With PBEsol, we obtain for a (110)-oriented C2HfN2Ti3 surface in P4mm (film 10.9 angstroms in thickness) a density of states N(E) averaged over approximately E_F ± 0.2 eV of 0.275 states/eV per atom.
Calculations on Te substituting for Fe in rhombohedral BiFeO3 in R3c (1 in 8) with LDA (remark: doubtful: the moment doesn't fit the electron count, so bands are partly filled on this k-mesh) yield a total magnetic moment per cell of 4.274 μ_B and a maximum atom-resolved spin moment of 3.556 μ_B.
With r²SCAN0, we obtain for a neutral zirconium vacancy in Mg2N4TiZr in P2/m (supercell of 48 atoms) a calculated HOMO-LUMO gap of 0.000 eV, a total magnetic moment per cell of 2 μ_B and a maximum atom-resolved spin moment of 0.550 μ_B.
With r2SCAN, we obtain for a neutral palladium vacancy in PdSe3Sn in C2/m (supercell of 30 atoms) a total magnetic moment per cell of 2 μ_B and a maximum atom-resolved spin moment of 0.288 μ_B.
With PBEsol, we obtain for the neutral oxygen self-interstitial in ordered Sn0.75Ge0.25O2 in Cm (36-atom supercell, referenced to the pure elements) an E_form of 1.36 eV.
Calculations on a (110)-oriented IrRu surface in I41/amd (film 6.7 angstroms in thickness) with r2SCAN yield a work function Φ of 4.47 eV.
Calculations on a neutral Hf vacancy (site 3 of 3) in Hf3Nb3TiC7 in Cm (42-atom cell) with MS0 yield a density of states N(E) averaged over approximately E_F ± 0.4 eV of 0.254 states/eV per atom.
With SG4, we obtain for a (001)-oriented film of Ge6Ir4La (about 9 Å thick, orientation given in the ordered crystal's axes, with silicon in place of the outermost germanium) a density of states N(E) averaged over approximately E_F ± 0.2 eV of 0.309 states/eV per atom.
With HSE06, we obtain for a neutral magnesium vacancy in Au2MgO4 in C2/c (28-atom supercell, referenced to the pure elements) (remark: doubtful: it includes the strain energy of another functional's geometry) an E_form of 8.87 eV.
With r2SCAN, we obtain for niobium incorporated on the tin sublattice in Cu3Sn in P63/mmc (sublattice concentration 1/6) a lattice constant a of 5.461 Å, a cell length c of 4.318 Å, an avg. dopant–NN distance (12 neighbors) of 2.693 Å and a volume change per atom of -0.846 %.
Calculations on a (11-20)-oriented Al4CoCu2 surface in R-3m (film 5.5 angstroms in thickness) with PBEsol yield an E_surf of 1.50 J/m^2.
Calculations on Te substituting for Se (site 2 of 3) in Cd3ZnSSe3 in P3m1 (1 in 12) with HSE06 yield a calculated max. energy gap near E_F of 1.403 eV and a calculated HOMO-LUMO gap of 1.403 eV.
Calculations on the (100) surface of BaSr2O3 in Immm (7.4 Å film) with HSE06 yield a calculated E_gap of 2.75 eV.
Calculations on Cl substituting for S (site 3 of 4) in NbWS2Se2 in Cm (1 in 8) with optB88-vdW (remark: doubtful: the average over energy may be far from the value at the Fermi level itself, and can even change the other way) yield a density of states N(E) averaged over approximately E_F ± 0.4 eV of 0.386 states/eV per atom.
Calculations on a neutral oxygen vacancy in Cs5CuO2Te in P4/mmm (supercell of 36 atoms) with DD-r²SCANH (remark: doubtful) yield a calculated max. energy gap near E_F of 1.606 eV.
With r2SCAN, we obtain for Au substituting for Ga in wurtzite GaAs in P63mc (1 in 18) a lattice constant a of 3.989 Å, a cell length c of 6.623 Å, an avg. dopant–NN distance (4 neighbors) of 2.501 Å and a volume change per atom of 0.331 %.
With TM, we obtain for a neutral Ir vacancy in LaIrIn4 in Pmma (24-atom cell) (remark: doubtful: the average over energy may be far from the value at the Fermi level itself, and can even change the other way) a density of states N(E) averaged over approximately E_F ± 0.4 eV of 0.432 states/eV per atom.
With BLYP, we obtain for cobalt incorporated on the tungsten sublattice in barium tungsten oxide (BaWO4) in C2/c (sublattice concentration 1/4) a total magnetic moment per cell of 2.998 μ_B and a maximum atom-resolved spin moment of 1.541 μ_B.
Calculations on titanium incorporated on the indium sublattice in a sheet of InSbSe3 (sublattice concentration 1/4) with HSE06 (remark: doubtful: it includes the strain energy of another functional's geometry) yield a substitution energy of -1.65 eV.
With vdW-DF2, we obtain for Ga2PSb in Pmn21 a heat of formation of -0.22 eV/atom.
With rMS-RPBEl, we obtain for carbon incorporated on the nitrogen sublattice (site 2 of 2) in NTaW in P31m (sublattice concentration 1/9) (remark: doubtful: it includes the strain energy of another functional's geometry) a substitution energy of 0.06 eV.
Calculations on a neutral aluminum vacancy (next to 1 As and 3 P) in Al2AsIn2P3 in P3m1 (32-atom supercell, referenced to the pure elements) with SOGGA (remark: doubtful: it includes the strain energy of another functional's geometry) yield an E_form of 4.44 eV.
With HSE06, we obtain for a (100)-oriented Cu8Pd surface in I4/mmm (film 3.8 angstroms in thickness) a calculated E_gap of 0.00 eV.
Calculations on a 2D slab of ordered MoSe1.5Te0.5 in P2/m (1L) with HSE06+D3 yield a calculated E_gap of 1.92 eV. In the lab, MoSe1.5Te0.5 (alloy, P63/mmc) shows an optical gap of 1.42 eV (1 layer, photoluminescence peak).
With PET-MAD-S 1.6 (machine-learned potential), we obtain for a (110)-oriented Ga2PdRu surface in P4/mmm (film 10.8 angstroms in thickness) an E_surf of 1.53 J/m^2.
Calculations on F6ReSr in Fm-3m with HSE06 yield a volume of 20.8 Å3/atom.
With LDA, we obtain for RbCdSbCl6 in P312 (remark: doubtful: it relaxed to a cell whose proportions differ from the given one's by over 8%) a bulk modulus of 31 GPa.
Calculations on a neutral nitrogen vacancy (site 2 of 6) in Al5GaN6 in Amm2 (supercell of 48 atoms) with HSE06 yield a calculated max. energy gap near E_F of 2.317 eV, a calculated HOMO-LUMO gap of 0.991 eV, a total magnetic moment per cell of 1 μ_B and a maximum atom-resolved spin moment of 0.075 μ_B.
With r2SCAN, we obtain for the (001) surface of LaBi2Sb2 in Cmcm (9.5 Å film) (remark: doubtful: it includes the strain energy of another functional's geometry) an E_surf of 0.25 J/m^2.
Calculations on a (110)-oriented Al3Ga2O8 surface in C2/m (film 14.5 angstroms in thickness) with r²SCAN+rVV10 yield a calculated E_gap of 0.00 eV.
With PET-OMat-S (machine-learned potential), we obtain for a (010)-oriented BNi2Pt surface in Cmcm (film 8.3 angstroms in thickness) an E_surf of 1.77 J/m^2.
Calculations on a 2D slab of STeW in R3m (1L) with LDA (remark: doubtful) yield an ionisation energy of 5.90 eV.